Computed values

We ran DFT (PBE) on Ga₅AlN₃Sb₃ [No. 156] and found that its mass per unit volume is 5.483 g/cm3, its mean NN distance is 2.357 angstrom, its lattice constant a is 3.311 angstrom, its c-axis lattice parameter is 24.98 angstrom and its average distance from the N site to its 4 nearest neighbors is 1.991 angstrom.

We ran r2SCAN meta-GGA on HfGeSi₂O₈ [No. 47] and found that its mass per unit volume is 6.369 g/cm3, its mean NN distance is 1.841 angstrom, its lattice constant a is 2.856 angstrom, its b-axis length is 6.299 angstrom, its c-axis lattice parameter is 6.308 angstrom and its average distance from the Hf site to its 6 nearest neighbors is 1.994 angstrom.

We ran DFT (PBE) on FeNi₃CuAl₃ [No. 99] and found that its mass per unit volume is 6.614 g/cm3, its mean NN distance is 2.470 angstrom, its lattice constant a is 2.912 angstrom, its c-axis lattice parameter is 11.14 angstrom and its average distance from the Cu site to its 14 nearest neighbors is 2.644 angstrom.

We ran PBE+D3(BJ) on ReSeTe [Pm] and found that its mass per unit volume is 9.764 g/cm3, its mean NN distance is 2.577 angstrom, its lattice constant a is 6.091 angstrom, its b-axis length is 3.316 angstrom, its c-axis lattice parameter is 13.35 angstrom and its lattice angle β of the conventional cell is 97.73 deg.

When TaIrO₄ [No. 31] is calculated with DFT (PBEsol), the mass per unit volume is 10.81 g/cm3, the mean NN distance is 1.966 angstrom, the lattice constant a is 3.093 angstrom, the b-axis length is 9.292 angstrom, the c-axis lattice parameter is 4.671 angstrom and the average distance from the Ir site to its 6 nearest neighbors is 2.006 angstrom.

We ran DFT (PBE) on ordered Si₀.₅Ge₀.₅ [No. 225] and found that its mass per unit volume is 4.639 g/cm3, its mean NN distance is 2.622 angstrom, its lattice constant a is 5.244 angstrom and its average distance from the Ge site to its 6 nearest neighbors is 2.622 angstrom.

When Au₅HgSbO₆ [No. 163] is calculated with DFT (PBE), the mass per unit volume is 11.74 g/cm3, the mean NN distance is 2.140 angstrom, the lattice constant a is 6.085 angstrom, the c-axis lattice parameter is 12.38 angstrom and the mean distance between the Au site and its first-shell neighbors is 2.224 angstrom.

We ran DFT (PBE) on YScPb [No. 139] and found that its mass per unit volume is 6.861 g/cm3, its mean NN distance is 3.145 angstrom, its lattice constant a is 4.494 angstrom, its c-axis lattice parameter is 16.35 angstrom and its average distance from the Pb site to its 9 nearest neighbors is 3.183 angstrom.

We ran DFT (PBE) on Sr₂TiNbO₆ [No. 123] and found that its mass per unit volume is 5.322 g/cm3, its mean NN distance is 2.149 angstrom, its lattice constant a is 4.007 angstrom, its c-axis lattice parameter is 8.006 angstrom and its average distance from the Nb site to its 6 nearest neighbors is 2.006 angstrom.

We ran DFT (PBE) on TaMo₂Si₆ [No. 21] and found that its mass per unit volume is 7.160 g/cm3, its mean NN distance is 2.559 angstrom, its lattice constant a is 4.712 angstrom, its b-axis length is 8.104 angstrom, its c-axis lattice parameter is 6.576 angstrom and its average distance from the Mo site to its 10 nearest neighbors is 2.658 angstrom.

When RhCo [No. 227] is calculated with DFT (PBE), the mass per unit volume is 10.49 g/cm3, the mean NN distance is 2.626 angstrom and the lattice constant a is 7.427 angstrom.

We ran DFT (PBEsol) on SnNF [F-43m] and found that its mass per unit volume is 7.053 g/cm3, its lattice constant a is 5.228 angstrom and its average distance from the Sn site to its 8 nearest neighbors is 2.264 angstrom.

We ran DFT (PBEsol) on ScGaO₃ [No. 8] and found that its mass per unit volume is 4.614 g/cm3, its mean NN distance is 1.922 angstrom, its lattice constant a is 12.66 angstrom, its b-axis length is 3.168 angstrom, its c-axis lattice parameter is 6.037 angstrom and its lattice angle β of the conventional cell is 104.8 deg.

When VSeTe [No. 156] is calculated with PBE+D3(BJ), the mass per unit volume is 6.636 g/cm3, the mean NN distance is 2.565 angstrom, the lattice constant a is 3.413 angstrom, the c-axis lattice parameter is 25.55 angstrom and the average distance from the V site to its 6 nearest neighbors is 2.584 angstrom.

We ran r2SCAN meta-GGA on NaBiNb₂O₆ [No. 225] and found that its mass per unit volume is 6.634 g/cm3, its mean NN distance is 2.169 angstrom, its lattice constant a is 8.012 angstrom and its average distance from the Nb site to its 6 nearest neighbors is 2.003 angstrom.

When KLiMn2O4 [Pmm2] is calculated with DFT (PBEsol), the mass per unit volume is 3.771 g/cm3, the mean NN distance is 1.980 angstrom, the lattice constant a is 2.862 angstrom, the b-axis length is 4.771 angstrom, the c-axis lattice parameter is 7.093 angstrom and the average distance from the K site to its 6 nearest neighbors is 2.630 angstrom.

We ran DFT (PBEsol) on MgLaAlO₄ [No. 107] and found that its mass per unit volume is 5.092 g/cm3, its mean NN distance is 1.887 angstrom, its lattice constant a is 3.820 angstrom, its c-axis lattice parameter is 11.36 angstrom and its mean distance between the Al site and its first-shell neighbors is 1.814 angstrom.

When Mg2SO4 [P2/c] is calculated with DFT (PBE), the mass per unit volume is 2.128 g/cm3, the mean NN distance is 1.667 angstrom, the lattice constant a is 5.950 angstrom, the b-axis length is 4.548 angstrom, the c-axis lattice parameter is 8.360 angstrom and the lattice angle β of the conventional cell is 93.48 deg.

We ran DFT (PBE) on HfZrNb2O8 [Pm] and found that its mass per unit volume is 7.138 g/cm3, its mean NN distance is 2.083 angstrom, its lattice constant a is 5.402 angstrom, its b-axis length is 3.321 angstrom, its c-axis lattice parameter is 7.899 angstrom and its lattice angle β of the conventional cell is 106.7 deg.

When La₂ScRuO₆ [No. 225] is calculated with DFT (PBEsol), the mass per unit volume is 6.918 g/cm3, the mean NN distance is 2.134 angstrom, the lattice constant a is 7.932 angstrom and the average distance from the Ru site to its 6 nearest neighbors is 1.961 angstrom.

Experimentally, BaGaGeH (P3m1) has a = 4.334, c = 5.189 Å (diffraction). When BaGaGeH [No. 156] is calculated with DFT (PBEsol), the mass per unit volume is 5.704 g/cm3, the lattice constant a is 4.306 angstrom and the c-axis lattice parameter is 5.088 angstrom.

When VFeNi₆ [No. 225] is calculated with DFT (PBEsol), the mass per unit volume is 8.879 g/cm3, the mean NN distance is 2.476 angstrom, the lattice constant a is 7.002 angstrom and the average distance from the V site to its 12 nearest neighbors is 2.476 angstrom.

Experimentally, GaTe (monoclinic, C2/m) has a density of 5.44 g/cm³. We ran rev-vdW-DF2 on GaTe [No. 160] and found that its mass per unit volume is 5.345 g/cm3, its mean NN distance is 2.572 angstrom, its lattice constant a is 4.109 angstrom, its c-axis lattice parameter is 25.16 angstrom and its closest interatomic contact involving gallium is 2.450 angstrom.

When Lu2FeAlO6 [I4/m] is calculated with DFT (PBEsol) (remark: not the ground state), the mass per unit volume is 8.578 g/cm3, the mean NN distance is 1.943 angstrom, the lattice constant a is 5.266 angstrom, the c-axis lattice parameter is 7.382 angstrom and the average distance from the Fe site to its 6 nearest neighbors is 1.948 angstrom.